CrNi2Zn in P4/mmm was studied in r2SCAN, where its unscreened Drude plasma energy equals 3.27 eV, its lowest bulk plasmon energy equals 12.44 eV, its Q_LSP (−ε′/ε″) at 633 nm equals 0.38, its percentage of solar radiation absorbed by an opaque slab equals 36 %, its luminous transmittance of a 10 nm thick film equals 16 % and its width of the energy range where the principal components of Re ε differ in sign equals 0.00 eV.

ZnB12H12 in P-1 was studied in r2SCAN+rVV10 shifted to the HSE06 gap, where its threshold energy for direct absorption of 1 per micrometer equals 6.02 eV, its theoretical onset energy in excess of the band gap Eg equals 0.38 eV, its threshold energy for direct absorption of 10 per micrometer equals 6.75 eV, its 589 nm absorption coefficient due to k-conserving transitions equals 0.00 per μm and its maximum theoretical PV efficiency for a 0.5-micrometer-thick absorber (direct absorption only) equals 0.0 %.

Within r2SCAN, Lu5Si3 in P6_3/mcm is found to have a volume of 22.2 Å3/atom. When it is measured, the volume is 22.35 Å³/atom (diffraction).

GaCd2LiSe4 in I-4 was studied in r2SCAN+rVV10, where its B0 equals 47 GPa.

Within r2SCAN, CoHf4Si in I422 is found to have a mean Bader basin volume V_Bader of Hf of 17.6 Å^3, a mean Bader basin volume V_Bader of Co of 18.1 Å^3 and a mean Bader basin volume V_Bader of Si of 21.0 Å^3.

CoEr3Si3 in C2/m was studied in r2SCAN, where its Er 5d partial density of states at the Fermi level per eV per Er atom equals 0.77, its Co 3d partial density of states at the Fermi level per eV per Co atom equals 0.64 and its Si 3p partial density of states at the Fermi level per eV per Si atom equals 0.22.

MnYTe3 in P2_1/m was studied in r2SCAN+rVV10, where its Y 4d partial density of states at the Fermi level per eV per Y atom equals 0.19, its Mn 3d partial density of states at the Fermi level per eV per Mn atom equals 0.20, its Te 5s partial density of states at the Fermi level per eV per Te atom equals 0.015 and its Te 5p partial density of states at the Fermi level per eV per Te atom equals 0.38.

W3Gd2Ba6O18 in R-3m was studied in r2SCAN, where its hole eff. mass (ab plane) equals 2.5 mₑ and its hole effective mass along the c axis equals 7.2 mₑ.

Tl3BiPu2S6 in C2/m was studied in r2SCAN+rVV10, where its conduction-band effective mass equals 9.10 mₑ.

The 119Sn Mössbauer resonance in SnPd3Ba2 in R-3m was studied in r2SCAN, where its Sn Mössbauer shift δ (w.r.t. CaSnO3 or SnO2) equals 1.63 mm/s, its QS(Sn) equals -0.71 mm/s, its zz component of the Sn electric-field-gradient tensor in its principal axis system equals 8.58 ×10²¹ V/m² and its electric field gradient asymmetry η at the tin nucleus equals 0.00.

Within r2SCAN, Zn5Rh6Si in Immm is found to have an absorption cross section per unit volume of a small sphere in water from 400 to 700 nm of 18 μm²/μm³ and an absorption cross section per unit volume of a small sphere in water from 700 to 1350 nm of 7.8 μm²/μm³.

Na6ZnS4 in P63mc was studied in r2SCAN shifted to the HSE06 gap, where its refractive index in the long-wavelength limit equals 1.94, its electronic dielectric constant equals 3.74, its refractive index at a wavelength of 589 nm equals 2.01, its long-wavelength Δn equals 0.012, its 589 nm birefringence equals 0.013 and its V-number equals 16.